Compound & Space group & Case & Method & Remark & Mean atomic volume [A^3/atom] & experiment \\
\hline
cubic BAs & - & ε_[001] = +1.6%, uniaxial & DFT-LDA & - & 13.5 & unstrained BAs (F-43m): volume 13.63 Å³/atom (diffraction) \\
Ta$_{2}$WRu & No. 123 & - & GGA-PBEsol & - & 16.0 & - \\
YPt2 & Fd-3m & - & r²SCAN & - & 18.6 & volume 18.22 Å³/atom (diffraction) \\
Al$_{2}$AsSb & No. 115 & at a pressure of 3 GPa & GGA-PBEsol & - & 24.9 & - \\
rutile SnO$_{2}$ & No. 136 & biaxial ε$_{∥}$ = -2%, (001) plane & revTPSS & - & 12.2 & unstrained SnO2 (P42/mnm): volume 11.97 Å³/atom (diffraction) \\
PtS & P42/mmc & at 3 GPa & GFN1-xTB (tight binding) & doubtful: it relaxed to a cell whose proportions differ from the given one's by over 8% & 18.2 & PtS (P42/mmc) at ambient pressure: volume 18.36 Å³/atom (diffraction) \\
Rb$_{2}$PtSe$_{2}$ & No. 71 & - & GGA-PBEsol & - & 28.7 & - \\
β-NaN$_{3}$ & - & - & SevenNet-l3i5 (machine-learned potential) & - & 15.2 & - \\
anatase-type ZrO$_{2}$ & - & - & PET-OMAD-S (machine-learned potential) & - & 14.2 & ZrO2 (P21/c): volume 11.70 Å³/atom (diffraction) \\
brucite MgH$_{2}$O$_{2}$ & No. 164 & - & PBE+D3(BJ) & - & 8.0 & volume 8.15 Å³/atom (diffraction) \\
B33 ZrNi & No. 63 & - & EAM (force field) & doubtful: it relaxed to a cell whose proportions differ from the given one's by over 8% & 15.8 & volume 16.65 Å³/atom (diffraction) \\
γ-TiAl & - & - & r²SCAN & - & 16.1 & - \\
Ti$_{2}$CGe MAX phase & No. 194 & - & r²SCAN & - & 13.3 & - \\
zinc-blende BP & F-43m & - & r2SCAN+D3(BJ) & - & 11.5 & volume 11.77 Å³/atom (diffraction) \\
HgCdTe2 & P-4m2 & - & LAK & - & 37.8 & - \\
rock-salt AgBr & No. 225 & - & PBE+D3(BJ) & - & 24.0 & volume 24.07 Å³/atom (diffraction) \\
SrGa$_{2}$ & No. 191 & - & r²SCAN & - & 25.7 & - \\
ZB GaAs & - & - & GGA-PBE & - & 23.7 & volume 22.59 Å³/atom (diffraction) \\
2H-ZnS & - & wurtzite-type initial configuration & PET-MAD-S 1.6 (machine-learned potential) & - & 19.6 & volume 19.81 Å³/atom (diffraction) \\
Sr2PI & R-3m & - & GGA-PBEsol & - & 33.4 & - \\
GaAlN2 & P4/mmm & - & GGA-PBEsol & - & 8.9 & - \\
Zn$_{2}$STe & No. 156 & biaxial ε$_{∥}$ = +3%, (0001) plane & GGA-PBEsol & - & 24.4 & - \\
MgZnO$_{2}$ & No. 156 & biaxial ε$_{∥}$ = +1%, (0001) plane & PET-OMat-S (machine-learned potential) & - & 12.4 & - \\
zinc-blende ZnTe & - & biaxial ε$_{∥}$ = -0.5%, (110) plane & PBEsol+D3(BJ) & - & 26.6 & unstrained ZnTe (F-43m): volume 28.22 Å³/atom (diffraction) \\
rock-salt ZnO & - & at a pressure of 12 GPa & rigid-ion Morse (force field) & - & 8.6 & ZnO (P63mc) at ambient pressure: volume 11.90 Å³/atom (298 K, diffraction) \\
α-Mg$_{3}$Sb$_{2}$ & - & at a pressure of 3 GPa & PBE+D4 & - & 24.8 & Mg3Sb2 (P-3m1) at ambient pressure: volume 26.18 Å³/atom (diffraction) \\
MoVN2 & P-6m2 & - & GGA-PBE & - & 9.5 & - \\
ScYGaN$_{3}$ & No. 156 & - & DFT-LDA & - & 11.3 & - \\
fcc Ag & - & at a pressure of 3 GPa & GGA-PBEsol & - & 16.3 & Ag (Fm-3m) at ambient pressure: volume 17.05 Å³/atom (293 K, diffraction) \\
alpha-NiS & P63/mmc & - & SevenNet-0 (machine-learned potential) & - & 13.3 & volume 13.60 Å³/atom (diffraction) \\
zinc-blende InP & - & ε_[111] = +2.4%, uniaxial & GFN1-xTB (tight binding) & - & 26.9 & unstrained InP (F-43m): volume 25.27 Å³/atom (diffraction) \\
hexagonal diamond Sn & - & - & GGA-PBEsol & - & 34.7 & Sn (I41/amd): volume 27.05 Å³/atom (diffraction) \\